Calculated properties

According to HSE06, chalcopyrite BeSiAs2 [I-42d, #122] has a calculated smallest direct band-gap energy E_g,dir of 1.64 eV and a calculated electronic band gap E_g with SOC included of 1.54 eV. At the HSE06 level, Ba3ScNb3O12 [R-3m] shows a calculated smallest direct band-gap energy E_g,dir of 3.64 eV, a crystal density of 5.77 g/cm^3 and an energy above the convex hull of competing phases of 47 meV atom⁻¹. According to HSE06, tetragonal Mg3B2N4 [P42/nnm, #134] has a calculated smallest direct band-gap energy E_g,dir of 3.65 eV, a crystal density of 1.88 g/cm^3 and an energy above the convex hull of competing phases of 145 meV atom⁻¹. According to HSE06, monoclinic Ca4TeO7 [P21, #4] has a calculated smallest direct band-gap energy E_g,dir of 5.03 eV, a crystal density of 4.07 g/cm^3 and an energy above the convex hull of competing phases of 48 meV atom⁻¹. At the HSE06 level, tetragonal ordered Mg0.5Cd0.5Te [I-42d, #122] shows a calculated smallest direct band-gap energy E_g,dir of 2.39 eV. At the HSE06 level, rhombohedral Mg3CaO4 [R-3m, #166] shows a calculated smallest direct band-gap energy E_g,dir of 5.98 eV. According to HSE06, monoclinic TaGaCaO5 [C2/c, #15] has a calculated smallest direct band-gap energy E_g,dir of 5.40 eV, a crystal density of 5.89 g/cm^3 and an energy above the convex hull of competing phases of -1 meV atom⁻¹. According to HSE06, rhombohedral W6Zn5K4O25 [R3, #146] has a calculated smallest direct band-gap energy E_g,dir of 5.19 eV and a calculated electronic band gap E_g with SOC included of 5.12 eV. At the HSE06 level, tetragonal Al2GeTe [I-42d, #122] shows a calculated smallest direct band-gap energy E_g,dir of 1.61 eV. According to HSE06, orthorhombic Al2AsSCl [Pmm2, #25] has a calculated smallest direct band-gap energy E_g,dir of 1.75 eV and a calculated electronic band gap E_g with SOC included of 1.61 eV. According to HSE06, cubic WZn3O6 [Pa-3, #205] has a calculated smallest direct band-gap energy E_g,dir of 4.19 eV. At the HSE06 level, chalcopyrite CdGeAs2 [I-42d] shows a calculated smallest direct band-gap energy E_g,dir of 0.52 eV and a calculated electronic band gap E_g with SOC included of 0.46 eV. Measurements on it find a band gap of 0.57 eV and a band gap of 0.54 eV (chalcopyrite). At the HSE06 level, tetragonal Ga3Na3SiSe8 [P4/nbm, #125] shows a calculated smallest direct band-gap energy E_g,dir of 2.62 eV. According to HSE06, orthorhombic Cu2BaTe2 [Pnma, #62] has a calculated smallest direct band-gap energy E_g,dir of 1.24 eV and a calculated electronic band gap E_g with SOC included of 1.06 eV. At the HSE06 level, RbNb3O8 [P21/m] shows a calculated smallest direct band-gap energy E_g,dir of 4.25 eV, a calculated electronic band gap E_g with SOC included of 3.96 eV, a crystal density of 4.34 g/cm^3 and an energy above the convex hull of competing phases of 24 meV atom⁻¹. At the HSE06 level, monoclinic SnSO4F2 [P21/c, #14] shows a calculated smallest direct band-gap energy E_g,dir of 4.69 eV. According to HSE06, tetragonal CaO3 [P-421m, #113] has a calculated smallest direct band-gap energy E_g,dir of 4.84 eV. According to HSE06, GeO2 [R-3] has a calculated smallest direct band-gap energy E_g,dir of 5.71 eV. In experiments on GeO2 (rutile, P42/mnm), the optical gap is 5.35 eV (direct-allowed transition). According to HSE06, Cs2TlInBr6 [P21/c] has a calculated smallest direct band-gap energy E_g,dir of 3.23 eV and a calculated electronic band gap E_g with SOC included of 2.47 eV. At the HSE06 level, triclinic Ga3CuTeS4 [P1, #1] shows a calculated smallest direct band-gap energy E_g,dir of 2.40 eV and a calculated electronic band gap E_g with SOC included of 2.37 eV. At the HSE06 level, rhombohedral TlNaO2 [R-3m, #166] shows a calculated smallest direct band-gap energy E_g,dir of 1.96 eV, a calculated electronic band gap E_g with SOC included of 1.83 eV, a crystal density of 8.04 g/cm^3 and an energy above the convex hull of competing phases of -129 meV atom⁻¹. At the HSE06 level, trigonal WTeSe [P31c, #159] shows a calculated smallest direct band-gap energy E_g,dir of 1.64 eV. At the HSE06 level, rhombohedral InScSe2 [R3m, #160] shows a calculated smallest direct band-gap energy E_g,dir of 1.75 eV and a calculated electronic band gap E_g with SOC included of 0.36 eV. According to HSE06, layered perovskite Ti2Ca3O7 has a calculated smallest direct band-gap energy E_g,dir of 4.11 eV. Measurements on it find a band gap of 3.94 eV (single crystal, 300 K, optical absorption).